We ran vdW-DF2 on hexagonal HgBaO2 (space group P63/mmc) and found that its V/N is 25.6 Å³ per atom. In experiments on HgBaO2 (P6322), the volume is 20.59 Å³/atom (diffraction).
When Li2ZnIn2Se4S (space group Cm) is calculated with PET-OMat-S (machine-learned potential) (remark: without LO-TO splitting), the highest-frequency Γ mode without LO–TO splitting is 365 1/cm.
When tetragonal Cu8Mn (space group I4/mmm) (at the lattice parameters of MnPt8) is calculated with r2SCAN+rVV10, the DOS within ~0.2 eV of EF is 0.372 states/eV per atom, the DOS spin polarization near EF is -10.79 % and the maximum local spin moment is 4.419 Bohr magnetons.
We ran SOGGA11 on rhombohedral Mo3W4 (space group R3m) and found that its DOS within ~0.2 eV of EF is 0.524 states/eV per atom.
We ran r2SCAN meta-GGA on monoclinic Zn2CaPCl3 (space group Pm) and found that its mass per unit volume is 2.946 g/cm³, its average nearest-neighbor distance is 2.408 Å, its unit cell dimension a is 6.119 Å, its lattice parameter b is 4.146 Å, its unit-cell edge length c is 6.847 Å and its β (conventional cell) is 90.33 degrees.
We ran PET-OMAD-S (machine-learned potential) on SrCa2CuN (space group P4/mmm) and found that its Hill-averaged shear modulus GH is 26.73 GPa, its Young's modulus (Voigt–Reuss–Hill average) is 67.07 GPa, its elastic constant C11 is 97.20 GPa, its elastic constant C12 is 25.55 GPa, its elastic constant C13 is 20.49 GPa and its elastic constant C33 is 84.17 GPa.
We ran SevenNet-0 (machine-learned potential) on PdAu2Sn4 (space group R-3m) (remark: doubtful: it relaxed to a cell whose proportions differ from the given one's by over 8%) and found that its Hill-averaged shear modulus GH is 8.19 GPa, its Young's modulus (Voigt–Reuss–Hill average) is 23.56 GPa, its elastic constant C11 is 72.24 GPa, its elastic constant C12 is 58.96 GPa, its elastic constant C13 is 60.93 GPa and its elastic constant C33 is 72.75 GPa.
When rhombohedral Zr3P4 (space group R-3m) is calculated with GGA-PBEsol, the formation energy per atom is -0.92 eV per atom.